Computed values

compound	symmetry	system	method	remark	result	expt.
Heusler Co2MnSb	-	-	DFT (PBE)	doubtful	density of states within about 0.2 eV of the Fermi level 0.419 states/eV per atom; spin polarisation near the Fermi level 4.42 %	-
Pt4Si4TiZr3	Pm	-	DFT (PBEsol)	doubtful: the average over energy may be far from the value at the Fermi level itself, and can even change the other way	density of states within about 0.4 eV of the Fermi level 0.333 states/eV per atom	-
BaO6PbZr2	P4/mmm	-	DFT (PBEsol)	doubtful	mean distance to the nearest neighbour 2.245 Å; lattice constant c 8.310 Å; mean distance from the Zr site to its 6 nearest neighbours 2.078 Å	-
HfZrTi2O8	Pmmm	-1% biaxial strain in the (001) plane	HSEsol	-	computed band gap 3.34 eV	-
CdCuO2	R3m	+1% uniaxial strain along [0001], other dimensions held	MACE-MPA-0 (machine-learned potential)	-	energy relative to the unstrained cell 0.759 meV/atom; uniaxial stress, positive in tension 1.706 GPa	-
Cd2S2SeZn	Imm2	-3.6% uniaxial strain along [010], other dimensions held	DFT (PBEsol)	-	lowest optical phonon at the zone centre (negative if imaginary) 47.81 cm⁻¹	-
TiBrCl	Fddd	-	DFT-LDA	doubtful: it includes the strain energy of another functional's geometry	formation energy -1.31 eV/atom	-
BiTe	P-3m1	-	GFN1-xTB (tight binding)	-	volume 30.9 Å³/atom	volume = 33.94 Å³/atom (diffraction)
rock-salt PbTe	Fm-3m	+1% biaxial strain in the (001) plane	DFT (PBEsol)	-	computed smallest direct gap 0.685 eV	unstrained PbTe (rocksalt, Fm-3m): smallest direct gap = 0.32 eV (300 K)
MoS2Se2W	P-6m2	-	DFT-LDA	-	hole mass (harmonic mean over directions) 0.763 m_e	-
Al2Co4NbTi	P-4m2	-0.5% biaxial strain in the (001) plane	DFT (PBE)	-	strain normal to the (001) plane 0.533 %	-
Mo2ReS8Ta	Imm2	-	optB88-vdW	-	formation energy -1.13 eV/atom	-
GaInN3Sc	C2/m	-	DFT (PBE)	doubtful: it includes the strain energy of another functional's geometry	formation energy -0.44 eV/atom	-
AlGa2InO6	Cm	+1.6% biaxial strain in the (001) plane	SevenNet-l3i5 (machine-learned potential)	-	energy relative to the unstrained cell 4.341 meV/atom; mean in-plane stress, positive in tension 3.750 GPa	-
KNbO3	Amm2	+0.75% shear strain between [100] and [010]	DFT (PBEsol)	doubtful	mean distance to the nearest neighbour 2.077 Å; longest distance from K to its first shell of neighbours 2.960 Å	-
Mg3ZnO4	P3m1	-	PET-MAD-S 1.6 (machine-learned potential)	-	volume 11.8 Å³/atom	-
LaTaO4	Cmc21	+3.6% biaxial strain in the (001) plane	DFT (PBEsol)	-	lattice constant a 4.086 Å; lattice constant b 15.19 Å; lattice constant c 5.438 Å; density 7.553 g/cm³; mean distance to the nearest neighbour 2.040 Å; shortest distance from Ta to its first shell of neighbours 1.924 Å	LaTaO4 (Cmc21): a = 3.946, b = 14.706, c = 5.664 Å (diffraction, on the paper's own axes)
CsInSe3	P21/c	-	DFT (PBE)	-	computed band gap 1.36 eV	-
MoS3TeW	Imm2	-	DFT-LDA	doubtful: it includes the strain energy of another functional's geometry	formation energy -0.84 eV/atom	-
ZnSnPAs	I212121	-	PET-MAD-S 1.6 (machine-learned potential)	-	shear modulus (Hill average) 35.61 GPa; Young's modulus (Hill average) 89.65 GPa	-
HfNbO6Pb2	P4/mmm	-	DFT (PBEsol)	-	density 9.601 g/cm³; mean distance to the nearest neighbour 2.194 Å; lattice constant a 4.071 Å; lattice constant c 8.158 Å; mean distance from the Nb site to its 6 nearest neighbours 2.026 Å	-
Ni	-	-	DFT (PBEsol)	-	elastic Debye temperature 511.4 K	Debye temperature = 440 K (calorimetric, low-temperature limit)
NaCl-type LaSe	-	-	r2SCAN meta-GGA	-	bulk modulus 74 GPa	bulk modulus = 74 GPa (powder, synchrotron X-ray diffraction in a diamond anvil cell)
CdS4Zn3	P3m1	-1% biaxial strain in the (0001) plane	HSE06 hybrid DFT	-	computed band gap 2.80 eV	Cd0.25Zn0.75S (alloy, P63mc): band gap = 3.2 eV (film, optical absorption)
Al2SbBi	P4mm	-	PBE+D3(BJ)	-	density of states within about 0.2 eV of the Fermi level 0.193 states/eV per atom	-
AlRu4TaTi2	P4/mmm	-	WC	-	density of states within about 0.2 eV of the Fermi level 0.189 states/eV per atom	-
AlAuCu2	F-43m	-	PET-MAD-S 1.6 (machine-learned potential)	-	elastic constant C11 133.6 GPa; elastic constant C12 135.2 GPa; elastic constant C44 78.67 GPa	-
La2YLuO6	Pm	-	DFT (PBE)	-	volume 15.0 Å³/atom	-
hexagonal La2O2S	-	-1.2% biaxial strain in the (11-20) plane	optB88-vdW	-	energy relative to the unstrained cell 2.964 meV/atom; mean in-plane stress, positive in tension -2.045 GPa	-
Br10ClIRb12	C2/m	at 1.5 GPa	HSE06@PBE	-	computed band gap 5.02 eV	-
Co2FeTe4	C2/m	at 5 GPa	MACE-MPA-0 (machine-learned potential)	-	volume 18.8 Å³/atom	-
ε-Cu3Sn	Pmmn	-1.2% biaxial strain in the (001) plane	DFT (PBEsol)	-	lattice constant a 4.213 Å; lattice constant b 5.378 Å; lattice constant c 4.856 Å; density 9.338 g/cm³; mean distance to the nearest neighbour 2.592 Å; shortest distance from Sn to its first shell of neighbours 2.684 Å	Cu3Sn (Pmmn): a = 4.32, b = 5.49, c = 4.74 Å (diffraction, on the paper's own axes); unstrained Cu3Sn (orthorhombic Cu3Ti type, Pmmn): density = 8.9 g/cm³